First-principles data

At the r²SCAN level, Ga4Na in I4/mmm shows a mean atomic volume of 19.8 Å³ per atom. When it is measured, the volume is 19.96 Å³/atom (diffraction).
According to r²SCAN, H3Cu2O3Cl in R-3m (+2.4% biaxial strain in the (10-10) plane, other dimensions held) has an electronic density of states near the Fermi level (within about 0.4 eV) of 0.365 states/eV per atom, an energy relative to the unstrained structure of 4.497 meV per atom and an average of the two in-plane principal stresses (tension taken as positive) of 3.213 GPa.